Simulation summary

BiSe (P2₁/c)
functional: PBE+D3(BJ)
V/N: 29.6 Å3/atom
observed: BiSe (Fm-3m): volume 26.87 Å³/atom (diffraction)

L10 PtFe (P4/mmm)
functional: AM05
V/N: 13.3 Å3/atom
observed: volume 13.70 Å³/atom (diffraction)

Sr₂CaTi₃O₉ (P4/mmm), pressure: 4.5 GPa
functional: PET-MAD-S 1.6 (machine-learned potential)
V/N: 11.5 Å3/atom

TiMoSi4 (F222), +2% uniaxial strain along [100]
functional: PBEsol
V/N: 13.7 Å3/atom